Simulation summary

Ni₂Sc₂O₇ in No. 227 by r2SCAN meta-GGA => volume 9.6 Å³ per atom
Al₄C₂SeS in No. 82 by r2SCAN meta-GGA => volume 15.8 Å³ per atom
Tl₂InAlS₄ in No. 31 by r²SCAN+rVV10 => volume 27.8 Å³ per atom
Sr₀.₅Ca₀.₅V₄O₉ in No. 85, randomly mixed alloy by r²SCAN+U => volume 12.7 Å³ per atom
CuIrO₄ in No. 65 by r2SCAN meta-GGA => volume 10.2 Å³ per atom
YCmCl6 in C2 by r²SCAN+rVV10 => volume 30.9 Å³ per atom
Si0.933Ir0.067C in F-43m, random alloy by r2SCAN meta-GGA => volume 10.5 Å³ per atom
Hg0.371Mg0.629Te in F-43m, random alloy by r²SCAN+rVV10 => volume 33.9 Å³ per atom
ZrTeS in No. 164, randomly mixed alloy by r²SCAN+rVV10 => volume 27.9 Å³ per atom
beta′-diarsenic tritelluride in No. 11 by r²SCAN+rVV10 => volume 28.6 Å³ per atom; vs experiment: As2Te3 (C2/m): volume 28.35 Å³/atom (300 K, diffraction)
Ag1.5Cu0.5CdGeS4 in Pmn21, random alloy by r2SCAN meta-GGA => volume 22.1 Å³ per atom
Y₀.₅Ca₀.₅VO₃ in No. 62, randomly mixed alloy by r²SCAN+U => volume 11.0 Å³ per atom
Ir₀.₃₆₇Ga₀.₆₃₃As in No. 216, randomly mixed alloy by r2SCAN meta-GGA => volume 21.9 Å³ per atom
Bi₂S₁.₁₂₅Se₁.₈₇₅ in No. 1, randomly mixed alloy by r²SCAN+rVV10 (remark: The cell didn't keep the structure that is given, since its atoms moved up to 1.1 Å from their sites, so its values are those of a distorted form; The semilocal gap was 0.17 eV narrower at other k-points than at the end members' valleys, so the gap is too wide by about that) => volume 28.9 Å³ per atom
MoFeP in No. 62 by r2SCAN meta-GGA => volume 11.9 Å³ per atom
Y2MgGe2 in P4/mbm by r2SCAN meta-GGA => volume 22.4 Å³ per atom
ε-Au₃In by r2SCAN meta-GGA => volume 18.4 Å³ per atom; vs experiment: volume 17.98 Å³/atom (diffraction)
PdTe0.75Sb0.25 in P63/mmc, random alloy by r2SCAN meta-GGA => volume 21.5 Å³ per atom
Nb₂Ga₀.₇₅Sn₀.₂₅C in No. 194, randomly mixed alloy by r2SCAN meta-GGA => volume 14.8 Å³ per atom
Sc0.25Y0.75AlO3 in Pnma, random alloy by r2SCAN meta-GGA => volume 10.0 Å³ per atom
Y₂.₆₆₇Gd₀.₃₃₃GaO₆ in No. 36, randomly mixed alloy by r2SCAN meta-GGA => volume 13.3 Å³ per atom
Pb0.244Sr0.756Se in Fm-3m, random alloy by r²SCAN+rVV10 => volume 30.1 Å³ per atom
Ti₀.₂₅Fe₀.₇₅Pt₃ in No. 221, randomly mixed alloy by r2SCAN meta-GGA => volume 14.8 Å³ per atom
PbSb2O6-type SrSb2O6 in P-31m by r2SCAN meta-GGA => volume 14.5 Å³ per atom; vs experiment: volume 14.35 Å³/atom (294 K, diffraction)
Ba₂SrTeO₆ in No. 148 by r2SCAN meta-GGA => volume 15.9 Å³ per atom
Ru₀.₅Co₀.₅Ga in No. 221, randomly mixed alloy by r2SCAN meta-GGA => volume 12.7 Å³ per atom
Mg₂InSbN₄ in No. 31 by r2SCAN meta-GGA => volume 13.9 Å³ per atom
NbSeS in No. 194, randomly mixed alloy by r²SCAN+rVV10 => volume 21.1 Å³ per atom
BeO in P42/mnm by r2SCAN meta-GGA => volume 7.1 Å³ per atom; vs experiment: volume 6.97 Å³/atom (diffraction)
VCrO₃ in No. 167, randomly mixed alloy by r²SCAN+U => volume 9.9 Å³ per atom
NaAl₅Ti₂O₁₂ in No. 55 by r2SCAN meta-GGA => volume 10.2 Å³ per atom; vs experiment: volume 10.28 Å³/atom (diffraction)
HgAuSe in No. 12 by r²SCAN+rVV10 => volume 24.9 Å³ per atom